* VInO4 (space group Cmcm, orthorhombic): DFT-PBEsol bulk modulus 82 GPa; vs lab value: bulk modulus 69 GPa (powder, synchrotron X-ray diffraction in a diamond-anvil cell)
* AlV5C2 (space group Immm, orthorhombic): DFT-PBEsol bulk modulus 225 GPa
* In4Pt2LuY (space group Amm2, orthorhombic): MACE-MPA-0 (machine-learned potential) bulk modulus 87 GPa
* Bi3Ag4Cd4Sb (space group I4mm, tetragonal): DFT-r2SCAN bulk modulus 60 GPa